DFT results

Ag₂Zn (I4/mmm) by optB88-vdW -> calculated electronic band gap 0.00 eV
InAu₅Al (P4/mmm) by HSE06 -> calculated electronic band gap 0.00 eV
Mg₂Al₂Te₄Se (P-3m1) by ωB97X -> calculated electronic band gap 5.79 eV
SrCdS2O8 (R-3), on the lattice of SrMgS2O8 by HSE06 -> calculated electronic band gap 6.83 eV
BaP (Immm) by HSE06 -> calculated electronic band gap 0.91 eV
CaMg5Sb4 (P-3m1) by MS1 -> calculated electronic band gap 0.51 eV
Cs₂PbZn₂O₄ (C2/m) by HSE06 -> calculated electronic band gap 2.73 eV
chalcostibite copper antimony disulfide (Pnma) by GW (G0W0 from r2SCAN) -> calculated electronic band gap 1.14 eV; vs experiment: optical gap = 1.4 eV (taken as an indirect edge, at an unstated temperature, by diffuse reflectance, on a powder)